Calculations on BaSnTi<sub>2</sub>O<sub>6</sub> [No. 25] with SevenNet-0 (machine-learned potential) (remark: without LO-TO splitting) yield a highest zone-center phonon of 759 cm⁻¹.

With PET-OMAD-S+D3(BJ) (machine-learned potential), we obtain for ZrPtSe<sub>4</sub> [No. 10] (at 3 GPa) a volume of 20 Å³ per atom.

With PBEsol, we obtain for GeSiO<sub>4</sub> [No. 4] (ε<sub>biax</sub> = +1.6% in the (001) plane) an energy relative to the unstrained cell of 0.515 meV/atom and a mean in-plane stress, positive in tension of 0.704 GPa.

With PBEsol, we obtain for Pb2ZrSnO6 [Fm-3m] (remark: doubtful) a hole mass (harmonic mean over directions) of 0.768 m_e.

With LDA, we obtain for Pb<sub>2</sub>ZrHfO<sub>6</sub> [No. 160] a volume of 14 Å³ per atom.

With RPBE, we obtain for rosiaite (lead metaantimonate) a theoretical band gap of 1.8 eV. As measured, it has a band gap of 3.54 eV (powder, UV-vis diffuse reflectance).

Calculations on WMoO<sub>6</sub> [No. 4] with r2SCAN yield a theoretical band gap of 1.7 eV.

Calculations on K<sub>2</sub>TaSbO<sub>6</sub> [No. 225] with LDA yield a theoretical smallest direct gap of 2.223 eV.

Calculations on CsCNS [No. 62] (+3.6% [010]/[001] shear strain) with PBEsol yield a lowest optical phonon at the zone centre (negative if imaginary) of 28.79 cm⁻¹, a mean electronic relative permittivity of 2.927 and a long-wavelength refractive index (mean over directions) of 1.711.

Calculations on Ag<sub>6</sub>InSn [No. 123] (ε<sub>biax</sub> = +2% in the (100) plane) with LDA (remark: doubtful) yield a density of states within about 0.2 eV of the Fermi level of 0.270 states/eV per atom.

Calculations on silicon(IV) oxide [No. 46] (uniaxial [100] strain of -1%) with HSE06@PBE yield a theoretical band gap of 7.4 eV. In experiments on unstrained SiO2 (amorphous, fused silica), the band gap is 9.0 eV (298 K).

Calculations on ditantalum pentoxide [No. 59] (uniaxial [001] strain of +3%) with GLLB-SC yield a theoretical band gap of 4.9 eV. Experimentally, unstrained Ta2O5 (phase not stated) has a band gap of 4.0 eV (approximate).

Calculations on Cr<sub>3</sub>RuAg<sub>4</sub>B<sub>2</sub> [No. 127] with PBE yield a formation energy of 0.5 eV per atom.

Calculations on TlBiSeTe [No. 160] (ε<sub>biax</sub> = -3% in the (0001) plane, all other strains zero) with PBEsol yield a mean distance to the nearest neighbour of 3.009 Å, a shortest distance from Se to its first shell of neighbours of 2.948 Å and a longest distance from Se to its first shell of neighbours of 3.075 Å.

Calculations on ScGa<sub>3</sub>Al<sub>2</sub>P<sub>6</sub> [No. 156] with PBEsol yield an electron effective mass of 0.70 electron masses.

With PBE+D3(BJ), we obtain for Ga<sub>4</sub>Se<sub>3</sub>S [No. 187] a volume of 24 Å³ per atom.